First-principles data

According to PET-OMat-S (machine-learned potential), tetragonal Rb2PdHgI6 (space group I4/mmm) has a ΔH_f of -0.86 eV atom⁻¹. At the PBEsol level, orthorhombic VSn3O8 (space group Immm) shows a maximum local spin moment of 0.958 μ_B. At the PBE level, a neutral Sb vacancy in Ga3SbAs2 (space group P3m1) (24-atom cell) (remark: doubtful) shows a total spin moment per cell of 0.444 μ_B and a maximum local spin moment of 0.049 μ_B. At the PET-OMat-S+D3(BJ) (machine-learned potential) level, trigonal Cd3SSeTe(11-20) (space group P3m1) (8.7 Å thick) shows a surface energy of 0.38 J/m^2. At the PBEsol level, a Li_{i}^{0} center in rhombohedral Si2CGe (space group R3m) (pure-element reservoirs, 32-atom supercell) (remark: doubtful: it includes the strain energy of another functional's geometry) shows an E_f of 1.18 eV. At the PBEsol level, monoclinic Hf2Zr2AuCu(100) (space group C2/m) (22.5 Å thick) shows a surface energy of 2.50 J/m^2. At the MACE-MPA-0 (machine-learned potential) level, Au4In4Sn3Sb (space group Pm) shows a K_0 of 61 GPa. According to r2SCAN, an O_{N} center in rhombohedral HfZrCN (space group R3m) (dopant: O, 25%) has a DOS near E_F (about ±0.4 eV) of 0.235 states/eV per atom. At the PBE level, rhombohedral W3Mo (space group R-3m) shows a DOS near E_F (about ±0.2 eV) of 0.496 states/eV per atom and an average electron speed at the Fermi level of 7.542 10⁵ m/s. According to optB88-vdW, a Ta_{Nb} center in hexagonal NbWS4 (space group P-6m2) (dopant: Ta, 11.1%) has a DOS near E_F (about ±0.4 eV) of 0.353 states/eV per atom. At the PBEsol level, cubic MoCoSi (space group F-43m) shows a lattice constant a of 5.487 Å. At the r2SCAN level, hexagonal Ba2Li2CS(11-20) (space group P-6m2) (4.1 Å thick) shows an average nearest-neighbor distance of 2.425 Å, a height difference between the highest and lowest nuclei in the film of 2.658 Å and a minimum interatomic distance of 2.158 Å. According to optB86b-vdW, trigonal SnGe4Si (space group P3m1) has a DOS near E_F (about ±0.4 eV) of 0.080 states/eV per atom. At the PBE level, a V_{Te}^{0} center in trigonal PtSeTe (space group P3m1) (27 atoms per supercell) shows a mean outward NN displacement Δr around the defect of 0.022 Å and a largest displacement magnitude among host-lattice atoms of 0.089 Å. At the r²SCAN+SOC level, hexagonal Hf5GaSn3 (space group P63/mcm) shows a DOS near E_F (about ±0.4 eV) of 0.515 states/eV per atom. At the PBEsol level, a neutral Si vacancy (next to 2 Si, 4 Ti and 2 Zr) in ZrTi3Si8 (space group Amm2) (36-atom cell, from the pure elements) shows an E_f of 1.30 eV. At the PET-MAD-S 1.6 (machine-learned potential) level, trigonal Na2Li (space group P-3m1) shows a ΔH_f of 0.04 eV atom⁻¹. According to LDA, monoclinic TaPtS3Se (space group Pm) has a ΔH_f of -0.79 eV atom⁻¹. At the PBE+D3(BJ) level, a sheet of monoclinic ScAgBr4 (space group P2/m) (N = 2 layers) shows an IP of 5.98 eV. According to PBEsol, a N_{O} center (site 3 of 3) in orthorhombic TlVO3 (space group Pbcm) (1 of 24 replaced) has a total spin moment per cell of 1 μ_B and a maximum local spin moment of 0.311 μ_B. At the r²SCAN+D3(BJ) level, rhombohedral BiSbSTe2 (space group R3m) (remark: doubtful: the gap is so narrow that the bands may be inverted) shows a CBM effective mass of 0.12 m_e. At the r2SCAN level, a Zr_{Ba} center in cubic Ba2NaOsO6 (space group Fm-3m) (1 of 8 replaced) shows a maximum local spin moment of 0.809 μ_B. According to PBE+D3(BJ), a sheet of rhombohedral BiSbTe3 (space group R3m) (number of layers: 1) (remark: doubtful) has an IP of 5.10 eV. At the LDA level, a sheet of monoclinic WMoS2Se2 (space group Cm) (N = 2 layers) shows a computed minimum direct band gap of 1.392 eV. When WMoS2Se2 (alloy, P63/mmc) is measured, the optical gap is 1.74 eV (nanostructure, UV-Vis absorbance). At the PET-MAD-S 1.6 (machine-learned potential) level, trigonal Cd8SeS3Te4 (space group P3m1) shows a modulus of rigidity (Hill average) of 12.37 GPa, a modulus of elasticity (Hill average) of 33.99 GPa, a c11 of 63.38 GPa, a c12 of 36.98 GPa, a c13 of 32.36 GPa and a c33 of 75.21 GPa. At the SevenNet-0 (machine-learned potential) level, LuScTaNbO8 (space group P2) shows a ΔH_f of -3.19 eV atom⁻¹. According to PBE, Mg2Cd4ZnHgTe8 (space group Imm2) has a volume of 35.0 Å3/atom. At the rev-vdW-DF2 level, tetragonal HfPdBi(110) (space group I4mm) (7.2 Å thick) shows a work function of 4.10 eV. At the PBE+D3(BJ) level, orthorhombic Al5P3As2 (space group Imm2) shows a computed minimum direct band gap of 1.488 eV. According to HSE06@PBE, orthorhombic Al2GaAs3(010) (space group Imm2) (18.3 Å thick) has an IP of 5.54 eV. At the PBEsol level, a V_{Si}^{0} center (site 4 of 9) in trigonal GeSi3 (space group P3m1) (48 atoms per supercell) shows a computed HOMO-LUMO energy gap ΔE_HL of 0.000 eV. According to PBE, a Si_{Se}^{0} center in a sheet of HgSiCSe (in-plane strain ε_xx = ε_yy = +1.5%, 36 atoms per cell, elemental reference states) has an E_f of 0.56 eV.